- Ti2Sn (P63/mmc), -2.4% biaxial strain in the (10-10) plane: HSE06 V/N 17.3 Å^3/atom [observed: unstrained Ti2Sn (P63/mmc): volume = 17.81 Å³/atom (diffraction)]
- monoclinic AuBaN (C2/c): PET-OMat-S (machine-learned potential) frequency of the lowest Γ-point optical mode (negative values denote imaginary frequencies) -168.8 1/cm
- C2H8CdI2N4Te2 (P21/c): HSE06+D3 V/N 18.5 Å^3/atom
- epsilon-titanium monoxide, (0001) biaxial strain, ε∥ = +1.5%, ε⊥ = 0: vdW-DF3-opt1 (remark: doubtful: the average over energy may be far from the value at the Fermi level itself, and can even change the other way) density of electronic states g(E) within roughly 0.2 eV on either side of the Fermi level 0.162 states/eV per atom
- cubic perovskite strontium metasilicate: r²SCAN0 theoretical smallest valence-to-conduction band gap at the same k-point 7.010 eV
- monoclinic Cl4Ge2H2 (P2_1/c): HSE06+D3 theoretical band gap 5.49 eV
- rhombohedral AgIn2Ni2Pd3 (R3m): optB88-vdW theoretical band gap 0.00 eV
- hexagonal LaPt2Zn3 (P6/mmm): PBEsol ΔHf -0.70 eV/atom
- rhombohedral Mo3Si2W3 (R32), +1% (0001) biaxial strain: HSE06 V/N 14.7 Å^3/atom
- orthorhombic AgCu4Pt3 (Pmm2): HSE06 density of electronic states g(E) within roughly 0.2 eV on either side of the Fermi level 0.321 states/eV per atom
- HfSnPtSe6 (R3): HSE12 theoretical band gap 1.78 eV
- orthorhombic Co3RuSi8 (Cmmm), under 8 GPa pressure: r2SCAN distance from Ru to its farthest first-shell neighbor 2.401 angstrom, volume strain εV -3.700 %
- CoNiP (P4/nmm), +3% biaxial strain in the (100) plane: r2SCAN V/N 10.9 Å^3/atom
- monoclinic Br2H4O2Pb (C2/m): PBEsol (remark: doubtful) lattice parameter along the a axis 9.751 angstrom, lattice constant b 9.450 angstrom
- NaHgF3 (R3c): PBEsol average electron effective mass 0.47 m_e
- GeSi12C (R3m): r2SCAN V/N 18.9 Å^3/atom
- orthorhombic MnRuSc4 (Pmmn), lattice parameters set to Ti4MnRu values: r2SCAN magnetization M 0.43 μB per atom
- trigonal CuO6SrTe (P-31m): PBEsol magnetization M 0.06 μB per atom
- orthorhombic CoMoNi2Si5 (Imm2), +2% (100) biaxial strain: GFN1-xTB (tight binding) E_strain 5.139 meV/atom, average in-plane stress (tensile positive) 2.449 GPa
- MnAu3Mg (P21/m): r2SCAN density of electronic states g(E) within roughly 0.2 eV on either side of the Fermi level 0.350 states/eV per atom, spin polarization near EF -18.48 %, highest spin moment of any atom 4.292 μB
- tetragonal CaN4SrTi2 (P4mm): HSE06 theoretical band gap 1.97 eV
- CoPtAs (P4/nmm): PBEsol frequency of the lowest Γ-point optical mode (negative values denote imaginary frequencies) 59.33 1/cm
- MgHg2S3 (Cm), Imm2 order: r²SCAN0 theoretical band gap 2.33 eV
- Cd4HgO5 (I4/m): SevenNet-0 (machine-learned potential) C44 42.47 GPa, ν_VRH 0.368, longitudinal sound velocity vl (polycrystalline) 4.521 km s⁻¹, transverse acoustic velocity vT in polycrystalline form 2.063 km s⁻¹, elastic Debye temperature θD 287.6 K